Simulation summary

Q: What does GGA-PBEsol give for a neutral Si-on-Co antisite (Si_Co) in NiCoSi4 (Pmmn) (simulation box of 24 atoms)?
A: The density of electronic states g(E) within roughly 0.4 eV on either side of the Fermi level is 0.310 states/eV per atom.

Task: estimate the GGA-PBEsol result for Ga3ScN4 (Pm-3m).
Answer: heat of formation -0.59 eV per atom

Q: What does GGA-PBE give for a neutral Ga-on-Y antisite (Ga_Y) in Ga2Y (P6/mmm) (simulation box of 24 atoms)?
A: The density of electronic states g(E) within roughly 0.4 eV on either side of the Fermi level is 0.464 states/eV per atom.

Q: What does rev-vdW-DF2 give for a (001) slab of alpha-magnesium hydride (P4_2/mnm) (6.0 Å slab)?
A: The electron affinity (EA) is 2.22 eV.

Q: What does r²SCAN give for a (110) slab of GaInS3 (C2/m) (11.0 Å slab)?
A: The calculated minimum vertical band gap is 0.497 eV.
In experiments on bulk GaInS3 (P61), the band gap is 2.73 eV (imaging spectroscopic ellipsometry).

Task: estimate the LAK result for Mg (magnesium metal) (R-3m).
Answer: density of electronic states g(E) within roughly 0.4 eV on either side of the Fermi level 0.376 states/eV per atom

Q: What does GGA-PBE give for Si6BiGe5 (P1) (two dopants in close proximity)?
A: The calculated HOMO-LUMO gap is 0.000 eV.

Task: estimate the DFT-LDA result for a neutral Mo vacancy in β-MoB (Cmcm) (28-atom cell).
Answer: density of electronic states g(E) within roughly 0.4 eV on either side of the Fermi level 0.406 states/eV per atom

Task: estimate the WC result for a N-on-O substitution (N_O) (2-fold site) in Pb2K2Si2O7 (P-3) (1 of 14 replaced) (remark: doubtful).
Answer: cell spin magnetic moment 1 μB and maximum site-projected spin moment 0.437 μB

Q: What does GGA-PBEsol give for the (11-20) surface of Re3N (P-6m2) (4.2 Å film)?
A: The density of electronic states g(E) within roughly 0.2 eV on either side of the Fermi level is 1.088 states/eV per atom.

Q: What does DFT-LDA give for a Cu-on-Ir substitution (Cu_Ir) in IrNiSi2 (Pmn2_1) (with 12.5% copper)?
A: The density of electronic states g(E) within roughly 0.4 eV on either side of the Fermi level is 0.229 states/eV per atom.

Task: estimate the r²SCAN result for a (10-10) slab of Ti2HfC3 (P-3m1) (10.9 Å slab).
Answer: E_vac − E_F 4.04 eV

Q: What does GGA-PBE give for a Hg-on-Ga substitution (Hg_Ga) (next to 2 As and 2 Sb) in AlGaAsSb (Cm) (1 of 8 replaced)?
A: The a-axis lattice constant is 15.80 Å, the b-axis lattice constant is 4.179 Å, the length of lattice vector c is 7.370 Å, the doped-site bond distance d_avg, averaged over the 4 nearest neighbours is 2.725 Å and the change in cell volume per atom is 0.899 %.

Q: What does r2SCAN+D3(BJ)-ATM give for WGeSi (I4mm)?
A: The heat of formation is -0.11 eV per atom.

Task: estimate the GGA-PBEsol result for HfS2 (hafnium disulphide) (Pca2_1).
Answer: conduction-band effective mass 0.81 m0

Task: estimate the PET-OMAD-S+D3(BJ) (machine-learned potential) result for Zn3Hg3Te2SSe3 (P31m).
Answer: G_VRH 16.69 GPa, Hill-averaged Young's modulus 45.56 GPa, highest Γ-point phonon frequency of the simulation cell 307.8 cm⁻¹, energy of mixing ΔE_mix (reference states: HgZnSSe and HgZnTeSe, both in space group P3m1) -3.221 meV per atom, Hill-averaged Poisson ratio 0.365 and longitudinal sound velocity v_l (polycrystalline) 3.321 km/s